Compound	Symmetry	Case	Functional	Remark	Result	experimental value
HfO$_8$Ti$_2$V	Pm, no. 6	ε_[100] = +0.8%, uniaxial	DFT-LDA	-	computed bandgap 0.0 eV	-
chromic bromide	-	free-standing 2D crystal, in-plane ε$_{xx}$ = ε$_{yy}$ = +1.5%	WC	-	magnetization M 0.8 Bohr magnetons per atom	-
AgCoZn$_2$	P4/mmm, no. 123	biaxial ε$_∥$ = -0.5%, (001) plane	GGA-PBE	doubtful	density of states within about 0.2 eV of the Fermi energy 0.544 states/eV per atom	-
Cd$_4$HgSe$_2$Te$_4$Zn	P3m1, no. 156	-	PET-OMAD-S (machine-learned potential)	without LO-TO splitting	ω$_{max}$(Γ) 189 cm⁻¹	-
In2GaAlO6	R3	-	PBE+D3	without LO-TO splitting	ω$_{max}$(Γ) 641 cm⁻¹	-
tungsten monophosphide	I4$_1$md, no. 109	-	GGA-PBEsol	-	unit-cell parameter a 3.210 Å; c-axis lattice parameter 11.11 Å; ρ 12.47 g cm⁻³; mean NN distance 2.447 Å; d$_{min}$(W–first shell) 2.447 Å; largest W–ligand distance in the first coordination shell 2.458 Å	WP (MnP-type, Pnma): density = 12.3 g/cm³
Si5C	I-4m2	+1% uniaxial strain along [001]	GGA-PBEsol	-	V/N 16 Å³ per atom	-
tin(IV) oxide	P4$_2$/nmc, no. 137	-	GGA-PBE	without LO-TO splitting	ω$_{max}$(Γ) 682 cm⁻¹	SnO2 (rutile, P42/mnm): highest zone-centre phonon = 779.5 cm⁻¹ (powder, 80 K, Raman spectroscopy)
rock-salt chromium(III) nitride	Fm-3m, no. 225	-	HSE	not the ground state	magnetization M 1.5 Bohr magnetons per atom	-
Cd$_5$CoO$_6$	P3m1, no. 156	-	GGA-PBE	-	density of states within about 0.4 eV of the Fermi energy 0.192 states/eV per atom; spin polarisation near the Fermi level -82.72 %; maximum atom-resolved spin moment 2.659 μ_B	-
NbO$_8$Ti$_2$Zr	I-4m2, no. 119	-	SevenNet-0 (machine-learned potential)	-	formation energy -2.9 eV per atom	-
AgCu$_3$O$_2$	Cmce, no. 64	biaxial ε$_∥$ = -1%, (001) plane	DFT-LDA	-	harmonic average of the effective mass of holes over crystal directions 0.313 mₑ; strain-induced change in total energy 0.509 meV atom⁻¹	-
tetradymite-type Sb$_2$SeTe$_2$	-	biaxial ε$_∥$ = +0.75%, (0001) plane	HSE	doubtful: the step to a band edge, which was taken from another method's bands, may not hold here	computed bandgap 0.0 eV	unstrained Sb2SeTe2 (R-3m): band gap = 0.34 eV (296 K, optical transmission)
Au$_3$InO$_2$	Pmma, no. 51	ε_[001] = +2.25%, uniaxial	r²SCAN	-	density of states within about 0.4 eV of the Fermi energy 0.156 states/eV per atom; strain-induced change in total energy 0.316 meV atom⁻¹; applied uniaxial stress (σ > 0 for tension) 0.308 GPa	-
BiTaO4	P-4m2	-	vdW-DF-C09	-	computed E$_g$ (direct) 1.377 eV	BiTaO4 (P-1): band gap = 3.06 eV (powder, UV-vis diffuse reflectance)
O$_6$Pb$_2$SnTi	P4/mmm, no. 123	-	HSE	-	computed bandgap 3.1 eV	-
Fe$_4$O$_7$SrY	C2, no. 5	-	PBE+U	-	formation energy -2.2 eV per atom	-
Co$_5$Pd	Amm2, no. 38	-	PET-OMat-S (machine-learned potential)	-	V/N 12 Å³ per atom	-
SiO2	P6222	-	GGA-PBEsol	-	V/N 14 Å³ per atom	volume = 13.23 Å³/atom (diffraction)
scandium orthoniobate	Cmc2$_1$, no. 36	-	GGA-PBE	doubtful	harmonic average of the effective mass of holes over crystal directions 1.706 mₑ	-
GeSi7	P-43m	-3.6% biaxial strain in the (001) plane	PET-MAD-S 1.6 (machine-learned potential)	-	lowest zone-center optical phonon frequency (negative if imaginary) 132.9 cm⁻¹	-
As$_2$LiO$_7$Sc	C2, no. 5	ε_[100] = +2.4%, uniaxial	GGA-PBEsol	-	CBM effective mass 0.57 mₑ	-
CNNb$_2$	R-3m, no. 166	biaxial ε$_∥$ = +1%, (10-10) plane	WC	-	density of states within about 0.2 eV of the Fermi energy 0.318 states/eV per atom; average band velocity magnitude at E$_F$ 7.276 10⁵ m/s	-
LiCa2BiO4	P4/mmm	-	GGA-PBE	-	computed bandgap 0.0 eV	-